Computed values

Q: What does PET-OMat-S (machine-learned potential) give for Li2CuSb [F-43m, cubic] (-2% uniaxial strain along [111])?
A: The Tr(κ_L)/3 at 300 K is 2.767 W/(m K), the in-plane (⊥ c) lattice thermal conductivity at 300 K is 2.617 W/(m K), the κ_ph ∥ c at 300 K is 3.066 W/(m K) and the average κ_L at 300 K (isotopically pure) is 2.784 W/(m K).

Q: What does PET-OMat-S+D3(BJ) (machine-learned potential) give for CdCl2-type cadmium bromide?
A: The Tr(κ_L)/3 at 300 K is 1.680 W/(m K), the in-plane (⊥ c) lattice thermal conductivity at 300 K is 2.191 W/(m K), the κ_ph ∥ c at 300 K is 0.657 W/(m K) and the average κ_L at 300 K (isotopically pure) is 1.685 W/(m K).

Q: What does PET-MAD-S 1.6 (machine-learned potential) give for marcasite-type FeSe2 [Pnnm] (+1.2% biaxial strain in the (100) plane)?
A: The Tr(κ_L)/3 at 300 K is 24.95 W/(m K) and the average κ_L at 300 K (isotopically pure) is 29.56 W/(m K).
When unstrained FeSe2 (Pnnm) is measured, the thermal conductivity is 7.96 W/(m K) (polycrystal, 99.7% dense, 300 K, less the electrons' part, laser flash).

Q: What does PET-MAD-S 1.6 (machine-learned potential) give for tetragonal lead titanate [P4mm, tetragonal] (at 4 GPa)?
A: The Tr(κ_L)/3 at 300 K is 4.304 W/(m K), the in-plane (⊥ c) lattice thermal conductivity at 300 K is 5.032 W/(m K), the κ_ph ∥ c at 300 K is 2.849 W/(m K) and the average κ_L at 300 K (isotopically pure) is 4.315 W/(m K).
Experimentally, PbTiO3 (P4mm) at ambient pressure has a thermal conductivity of 2 W/(m K) (single crystal).

Q: What does PET-OMat-S (machine-learned potential) give for 2H delafossite CuYO2?
A: The Tr(κ_L)/3 at 300 K is 16.99 W/(m K), the in-plane (⊥ c) lattice thermal conductivity at 300 K is 14.10 W/(m K), the κ_ph ∥ c at 300 K is 22.77 W/(m K) and the average κ_L at 300 K (isotopically pure) is 17.10 W/(m K).

Q: What does PET-MAD-S 1.6+D3(BJ) (machine-learned potential) give for Be8SeS7 [F-43m]?
A: The Tr(κ_L)/3 at 300 K is 74.30 W/(m K) and the average κ_L at 300 K (isotopically pure) is 87.43 W/(m K).

Task: estimate the PET-OMat-S (machine-learned potential) result for zinc blende ZnSe [F-43m, cubic] (-1% biaxial strain in the (111) plane).
Answer: Tr(κ_L)/3 at 300 K 16.84 W/(m K), in-plane (⊥ c) lattice thermal conductivity at 300 K 16.70 W/(m K), κ_ph ∥ c at 300 K 17.12 W/(m K) and average κ_L at 300 K (isotopically pure) 17.71 W/(m K)
As measured, unstrained ZnSe (F-43m) has a thermal conductivity of 18 W/(m K) (300 K, CVD material). As measured, unstrained ZnSe (cubic, F-43m) has a thermal conductivity of 18 W/(m K) (single crystal).

Q: What does DFT (PBEsol) give for 6H-SiC [P63mc] (started as P63mc (form 2)) (remark: doubtful: the k-mesh, or the interpolation on it, may be too coarse)?
A: The Tr(κ_L)/3 at 300 K is 365.9 W/(m K), the κ_ph ∥ c at 300 K is 267.2 W/(m K) and the average κ_L at 300 K (isotopically pure) is 412.2 W/(m K).
When it is measured, the thermal conductivity is 4.9 W/(cm K) (6H, 300 K) and the thermal conductivity is 273 W/(m K) (6H, single crystal, along c, 300 K, semi-insulating).

Task: estimate the PET-OMat-S+D3(BJ) (machine-learned potential) result for zinc blende gallium arsenide.
Answer: Tr(κ_L)/3 at 300 K 35.17 W/(m K) and average κ_L at 300 K (isotopically pure) 35.89 W/(m K)
Experimentally, it has a thermal conductivity of 46 W/(m K) (typical value).

Q: What does PET-OMAD-S (machine-learned potential) give for smithsonite (zinc carbonate)?
A: The Tr(κ_L)/3 at 300 K is 4.743 W/(m K), the in-plane (⊥ c) lattice thermal conductivity at 300 K is 4.551 W/(m K), the κ_ph ∥ c at 300 K is 5.127 W/(m K) and the average κ_L at 300 K (isotopically pure) is 4.811 W/(m K).
As measured, it has a thermal conductivity of 3.43 W/(m K) (polycrystal, 97% dense, 308 K, steady state), a thermal conductivity of 3.47 W/(m K) (polycrystal, 308 K, Birch-type apparatus on machined disks) and a thermal conductivity of 3.31 W/(m K) (polycrystal, 99% dense, 308 K, measured on a machined disk).

Task: estimate the PET-MAD-S 1.6 (machine-learned potential) result for zinc blende gallium phosphide [F-43m, cubic].
Answer: Tr(κ_L)/3 at 300 K 95.47 W/(m K) and average κ_L at 300 K (isotopically pure) 104.7 W/(m K)
Experimentally, it has a thermal conductivity of 110 W/(m K) (300 K).

Task: estimate the PET-MAD-S 1.6 (machine-learned potential) result for MgBe2N2 [P-3m1, trigonal].
Answer: Tr(κ_L)/3 at 300 K 37.31 W/(m K), in-plane (⊥ c) lattice thermal conductivity at 300 K 42.38 W/(m K), κ_ph ∥ c at 300 K 27.16 W/(m K) and average κ_L at 300 K (isotopically pure) 39.18 W/(m K)

Q: What does PET-OMat-S+D3(BJ) (machine-learned potential) give for TiPdGe [F-43m, cubic] (at 20 GPa)?
A: The Tr(κ_L)/3 at 300 K is 39.58 W/(m K) and the average κ_L at 300 K (isotopically pure) is 42.33 W/(m K).

Q: What does PET-OMat-S (machine-learned potential) give for zinc aluminate spinel (at 12 GPa)?
A: The Tr(κ_L)/3 at 300 K is 32.71 W/(m K) and the average κ_L at 300 K (isotopically pure) is 33.87 W/(m K).
When ZnAl2O4 (Fd-3m) at ambient pressure is measured, the thermal conductivity is 27.3 W/(m K) (ceramic, 97.0% dense, xenon flash).

Q: What does DFT (PBEsol) give for zinc blende ZnO?
A: The Tr(κ_L)/3 at 300 K is 51.27 W/(m K) and the average κ_L at 300 K (isotopically pure) is 57.60 W/(m K).
Measurements on ZnO (P63mc) find a thermal conductivity of 0.6 W/(cm K).

Q: What does PET-OMat-S+D3(BJ) (machine-learned potential) give for Al2AsP [P-4m2] (3 + 3 superlattice)?
A: The Tr(κ_L)/3 at 300 K is 37.30 W/(m K), the in-plane (⊥ c) lattice thermal conductivity at 300 K is 42.99 W/(m K), the κ_ph ∥ c at 300 K is 25.92 W/(m K) and the average κ_L at 300 K (isotopically pure) is 37.30 W/(m K).

Q: What does PET-OMat-S (machine-learned potential) give for half-Heusler HfNiSi (remark: doubtful)?
A: The Tr(κ_L)/3 at 300 K is 33.11 W/(m K) and the average κ_L at 300 K (isotopically pure) is 33.73 W/(m K).

Q: What does PET-OMAD-S (machine-learned potential) give for MgZnTe2 [P-4m2] (+0.5% biaxial strain in the (001) plane)?
A: The Tr(κ_L)/3 at 300 K is 10.60 W/(m K), the in-plane (⊥ c) lattice thermal conductivity at 300 K is 11.32 W/(m K), the κ_ph ∥ c at 300 K is 9.168 W/(m K) and the average κ_L at 300 K (isotopically pure) is 10.95 W/(m K).

Task: estimate the PET-OMAD-S (machine-learned potential) result for half-Heusler hafnium nickel tin [F-43m, cubic] (at 12 GPa).
Answer: Tr(κ_L)/3 at 300 K 22.20 W/(m K) and average κ_L at 300 K (isotopically pure) 22.71 W/(m K)
As measured, HfNiSn (F-43m) at ambient pressure has a thermal conductivity of 12 W/(m K) (300 K).

Task: estimate the PET-OMAD-S (machine-learned potential) result for B3 beryllium telluride.
Answer: Tr(κ_L)/3 at 300 K 89.32 W/(m K) and average κ_L at 300 K (isotopically pure) 174.1 W/(m K)

Q: What does PET-OMat-S (machine-learned potential) give for cristobalite-type boron phosphate [I-4, tetragonal] (at 4.5 GPa)?
A: The Tr(κ_L)/3 at 300 K is 60.26 W/(m K), the in-plane (⊥ c) lattice thermal conductivity at 300 K is 62.03 W/(m K), the κ_ph ∥ c at 300 K is 56.70 W/(m K) and the average κ_L at 300 K (isotopically pure) is 60.60 W/(m K).

Task: estimate the PET-MAD-S 1.6 (machine-learned potential) result for CaMg3S4 [Pm-3m, cubic].
Answer: Tr(κ_L)/3 at 300 K 7.828 W/(m K) and average κ_L at 300 K (isotopically pure) 7.947 W/(m K)

Task: estimate the PET-OMAD-S (machine-learned potential) result for GaAl2N3 [I-4m2, tetragonal].
Answer: Tr(κ_L)/3 at 300 K 108.8 W/(m K), in-plane (⊥ c) lattice thermal conductivity at 300 K 127.9 W/(m K) and average κ_L at 300 K (isotopically pure) 113.9 W/(m K)

Q: What does PET-OMat-S+D3(BJ) (machine-learned potential) give for YInN2 [R-3m] (remark: doubtful)?
A: The Tr(κ_L)/3 at 300 K is 7.390 W/(m K), the in-plane (⊥ c) lattice thermal conductivity at 300 K is 7.940 W/(m K), the κ_ph ∥ c at 300 K is 6.292 W/(m K) and the average κ_L at 300 K (isotopically pure) is 7.393 W/(m K).

Task: estimate the PET-MAD-S 1.6 (machine-learned potential) result for antifluorite sodium oxide.
Answer: Tr(κ_L)/3 at 300 K 9.747 W/(m K) and average κ_L at 300 K (isotopically pure) 9.748 W/(m K)

Q: What does DFT (PBEsol) give for rock salt strontium selenide [Fm-3m, cubic] (at 6 GPa)?
A: The Tr(κ_L)/3 at 300 K is 28.29 W/(m K) and the average κ_L at 300 K (isotopically pure) is 30.42 W/(m K).

Q: What does PET-OMat-S (machine-learned potential) give for lead metaantimonate [P-31m, trigonal] (at 3 GPa)?
A: The Tr(κ_L)/3 at 300 K is 6.030 W/(m K), the in-plane (⊥ c) lattice thermal conductivity at 300 K is 7.417 W/(m K), the κ_ph ∥ c at 300 K is 3.256 W/(m K) and the average κ_L at 300 K (isotopically pure) is 6.058 W/(m K).

Q: What does PET-OMAD-S (machine-learned potential) give for MgCd2S3 [I-4m2, tetragonal]?
A: The Tr(κ_L)/3 at 300 K is 8.769 W/(m K), the in-plane (⊥ c) lattice thermal conductivity at 300 K is 9.394 W/(m K) and the average κ_L at 300 K (isotopically pure) is 9.005 W/(m K).

Q: What does DFT (PBEsol) give for hexagonal diamond silicon (at 2 GPa) (remark: doubtful)?
A: The Tr(κ_L)/3 at 300 K is 94.40 W/(m K), the in-plane (⊥ c) lattice thermal conductivity at 300 K is 100.2 W/(m K), the κ_ph ∥ c at 300 K is 82.71 W/(m K) and the average κ_L at 300 K (isotopically pure) is 99.17 W/(m K).
In the lab, Si (Fd-3m) at ambient pressure shows a thermal conductivity of 150 W/(m K) (bulk). In the lab, Si (diamond, Fd-3m) at ambient pressure shows a thermal conductivity of 1.5 W/(cm K). In the lab, Si (fcc, Fd-3m) at ambient pressure shows a thermal conductivity of 148 W/(m K) (298 K).

Q: What does PET-OMAD-S (machine-learned potential) give for CuAu-ordered Ga0.5Al0.5N [P-4m2, tetragonal]?
A: The Tr(κ_L)/3 at 300 K is 129.9 W/(m K), the in-plane (⊥ c) lattice thermal conductivity at 300 K is 144.2 W/(m K), the κ_ph ∥ c at 300 K is 101.2 W/(m K) and the average κ_L at 300 K (isotopically pure) is 138.6 W/(m K).

Task: estimate the DFT (PBEsol) result for BN [F-43m] (at 16 GPa).
Answer: Tr(κ_L)/3 at 300 K 1097 W/(m K) and average κ_L at 300 K (isotopically pure) 2228 W/(m K)
In experiments on BN (zincblende, F-43m) at ambient pressure, the thermal conductivity is 7.4 W/(cm K).

Task: estimate the PET-OMat-S (machine-learned potential) result for Al3P2N [Cmc2_1, orthorhombic].
Answer: Tr(κ_L)/3 at 300 K 50.55 W/(m K) and average κ_L at 300 K (isotopically pure) 50.55 W/(m K)